DFT results

SevenNet-0 (machine-learned potential) predicts that PdPtGeSi (Pm) has a mean atomic volume of 16.0 Å³/atom. DFT-PBE predicts that Cs2SnI6 (Fm-3m) has an isotropic shear modulus μ (Hill approximation) of 3.43 GPa, an E_Hill of 8.84 GPa, a C11 of 10.00 GPa, a C12 of 5.43 GPa and a C44 of 4.50 GPa. mBJ gives AlGaO3 (Cm) ((001)-plane biaxial strain: -1%) an electron effective mass of 0.40 mₑ. r2SCAN+rVV10 gives MnS2 (R-3m) a calculated band gap of 0.15 eV. Experiment gives MnS2 (Pa-3) a band gap of 2.0 eV (approximate value quoted from Zhou et al.). SCAN gives TiZrO4 (P2_1/m) an electron effective mass of 1.34 mₑ. MEAM (force field) predicts that Fe2Mn (C2/m) (remark: doubtful) has an isotropic shear modulus μ (Hill approximation) of 40.91 GPa, an E_Hill of 113.1 GPa, a Voigt-Reuss-Hill Poisson ratio ν_VRH of 0.382, a longitudinal wave velocity of the polycrystalline aggregate of 5.274 km s⁻¹, a polycrystalline transverse sound velocity of 2.305 km s⁻¹ and a Debye temperature from elastic wave velocities of 338.7 K. DFT-PBEsol gives Ti3SiO8 (Cmmm) a formation enthalpy of -3.02 eV/atom. DFT-PBE predicts that PtNi3 (Fm-3m) has a density of states within about 0.2 eV of the Fermi energy of 1.659 states/eV per atom, an average Fermi velocity of 2.298 10⁵ m/s, a spin polarisation in the vicinity of the Fermi level of -48.29 % and a largest local magnetic moment (spin contribution) of 0.605 Bohr magnetons. DFT-PBE predicts that SiGeO4 (Cmmm) has an a-axis length of 6.126 Å, a b-axis length of 6.202 Å, a unit-cell edge length c of 2.801 Å, a density of 5.141 g/cm3, an average distance from each atom to its closest neighbor of 1.823 Å and a shortest bond length from O to its first coordination sphere of 1.809 Å. DFT (LDA) predicts that MoWSe2Te2 (P-6m2) ((0001)-plane biaxial strain: +0.75%) has an electron effective mass of 0.65 mₑ. DFT (LDA) gives Ge3Si (P-6m2) (+2% uniaxial strain along [0001], other dimensions held) (remark: without LO-TO splitting) a highest Γ-point phonon frequency of 447 cm-1. GW (G₀W₀@PBE) gives Al2AsSb (P3m1) (+2% uniaxial strain along [0001]) a calculated Eg (direct) of 0.681 eV. DFT-PBE predicts that Nb3TaC4 (R-3m) (on the lattice of Zr3TaC4) has a density of states within about 0.2 eV of the Fermi energy of 0.434 states/eV per atom. rigid-ion Morse (force field) predicts that TiZr3O8 (P-4m2) (P = 6 GPa) (remark: doubtful) has a mean atomic volume of 10.6 Å³/atom. DFT-PBEsol predicts that breithauptite (NiSb) (P6_3/mmc) (initial space group P63/mmc) has a C13 of 89.35 GPa, a C33 of 200.3 GPa, a C44 of 69.60 GPa, a Voigt-Reuss-Hill Poisson ratio ν_VRH of 0.308, a longitudinal wave velocity of the polycrystalline aggregate of 4.795 km s⁻¹ and a polycrystalline transverse sound velocity of 2.526 km s⁻¹. LAK gives Sn2NiPdAg4 (Pm) a mean atomic volume of 18.8 Å³/atom. SevenNet-0 (machine-learned potential) gives K3PBr6 (Fm-3m) a lowest optical phonon frequency at Γ (imaginary shown as negative) of -39.21 cm-1. DFT-PBEsol predicts that cubic perovskite RuBaO3 has a bulk modulus K of 173 GPa. B3PW91 gives CuAu-I AlGaAs2 a calculated band gap of 2.16 eV. DFT-PBE predicts that YFeO3 (R-3) has a density of 5.568 g/cm3, an average distance from each atom to its closest neighbor of 2.047 Å, an a-axis length of 5.515 Å, a unit-cell edge length c of 13.09 Å and a ⟨d⟩ from the Fe site to its 6 NNs of 2.006 Å. Measurements on YFeO3 (perovskite, Pnma) find a density of 5.667 g/cm³ (from unit-cell volume). DFT-PBEsol gives rhombohedral AlLaO3 (R-3c) an energy relative to the Imma phase of 0.02 meV per atom. DFT-PBEsol predicts that AuNaCl2 (Amm2) has an a-axis length of 3.851 Å, a b-axis length of 3.623 Å, a unit-cell edge length c of 12.30 Å, a density of 5.628 g/cm3, an average distance from each atom to its closest neighbor of 2.646 Å and a shortest bond length from Na to its first coordination sphere of 2.732 Å. DFT-PBEsol gives a free-standing 2D crystal of Ge2SSe (strained +2% along both in-plane axes) a directionally averaged hole effective mass (harmonic mean) of 0.251 mₑ, an E_strain of 5.844 meV per atom and an average in-plane stress (tensile positive) of 1.205 N/m. DFT-PBEsol predicts that Cr2Ti3N5 (C2/m) has a shortest bond length from Ti to its first coordination sphere of 2.041 Å and a distance from titanium to the furthest atom in its first coordination sphere of 2.132 Å.